GeC7 [P-43m], +1% biaxial strain in the (001) plane; GFN1-xTB (tight binding); computed energy band gap: 4.14 eV
AlPS4 [P222, no. 16]; HSE06@PBE; computed energy band gap: 3.66 eV
diamond cubic Si [Fd-3m]; HSE06; computed energy band gap: 1.18 eV; vs observed: band gap = 1.17 eV (0 K)
TaLaO4 [P2/c, no. 13], +6.75% shear strain between [001] and [010]; AM05 (remark: doubtful: the k-points may have missed a band edge, or a crossing of bands); computed energy band gap: 3.81 eV
ZrSe2 [Pca21, no. 29]; r²SCAN; computed energy band gap: 0.92 eV; vs observed: ZrSe2 (P-3m1): optical gap = 1.2 eV (nominal composition, actually Se-deficient, optical measurements)
MgO2 [R-3m, no. 166]; GGA-PBEsol; computed energy band gap: 2.39 eV; vs observed: MgO2 (Pa-3): optical gap = 4.41 eV (nanostructure, UV-Vis absorption)
Al3Ga2InN6 [Cm, no. 8], +1.2% biaxial strain in the (010) plane; HSE06@PBE; computed energy band gap: 2.95 eV
zinc-blende SnC [F-43m], +0.8% uniaxial strain along [110]; WC; computed energy band gap: 0.69 eV
Ni3Ru2Ta2Si8 [R3m, no. 160], +0.5% biaxial strain in the (0001) plane; LDA; computed energy band gap: 0.00 eV
AlGa3P4 [Amm2, no. 38]; GW (G0W0@PBEsol); computed energy band gap: 2.10 eV
Pt3PdSi4 [Pm], +2% biaxial strain in the (010) plane; rSCAN; computed energy band gap: 0.00 eV
SnGeSTe [Cm]; mBJ; computed energy band gap: 0.76 eV
hcp Zn [P63/mmc], +2.25% biaxial strain in the (11-20) plane, other dimensions held; vdW-DF; computed energy band gap: 0.00 eV; vs observed: unstrained Zn (P63/mmc): band gap = 0 eV (a metal, no gap)
PtTiS4 [P2/m, no. 10]; GW (G0W0@PBE); computed energy band gap: 1.01 eV
RbNiCl3 [P63/mmc], -2.25% biaxial strain in the (0001) plane, other dimensions held; B3LYP; computed energy band gap: 3.95 eV
2H-CuScO2 [P63/mmc, no. 194]; HSE06 (remark: doubtful: the step to a band edge, which was taken from another method's bands, may not hold here); computed energy band gap: 3.80 eV; vs observed: CuScO2 (phase not stated): band gap = 3.5 eV